DFT (r2SCAN) gives Mo2FeTe4 in P-1 (on the lattice of Mo2RuTe4) a theoretical minimum vertical band gap of 0.224 eV.
HSE06+D3(BJ) predicts that C10H12O8 in P-1 (remark: doubtful: the cell isn't fully relaxed) has a theoretical minimum vertical band gap of 4.645 eV and a harmonic mean of the directional hole effective masses of 5.712 mₑ.
DFT (r2SCAN) predicts that ordered BaMg2Si1.5Ge0.5O7 in Pm has a theoretical minimum vertical band gap of 4.859 eV.
DD-RSH-CAM gives O2BrF in Cc (at 2 GPa) a theoretical minimum vertical band gap of 6.322 eV.
r2SCAN+D3(BJ) predicts that C8H20Cu2I2N4S4 in P-1 (at 0.5 GPa) has a theoretical minimum vertical band gap of 2.190 eV.
HSE06+D3(BJ) gives TiSSe in Cm a theoretical minimum vertical band gap of 0.636 eV.
DFT (PBEsol) gives BaZrN2 in P4/nmm (uniaxial [001] strain of +3%, laterally clamped) a theoretical minimum vertical band gap of 1.011 eV. Experimentally, unstrained BaZrN2 (P4/nmm) has a smallest direct gap of 1.99 eV (298 K, diffuse reflectance).
HSE06+D3(BJ) gives C13H12N2O2 in P-1 (at 3 GPa) a theoretical minimum vertical band gap of 3.446 eV.
hybrid DFT (HSE06) gives ScBiS3 in R3c (biaxial ε∥ = +1%, (0001) plane) a theoretical minimum vertical band gap of 2.567 eV, an energy relative to the unstrained structure of 1.310 meV atom⁻¹ and a mean biaxial stress (tension positive) of 0.994 GPa.
HSE06@PBE predicts that In3Ga3P5As in P3m1 (uniaxial strain ∥ [1-100]: -1%) has a theoretical minimum vertical band gap of 1.313 eV.
B1WC predicts that Cs2NaSbO4 in I-4 has a theoretical minimum vertical band gap of 4.349 eV.
hybrid DFT (HSE06) predicts that RbMgBiCl6 in P312 (at 1.5 GPa) has a theoretical minimum vertical band gap of 5.080 eV and a median ħω of optical transitions of 10.22 eV.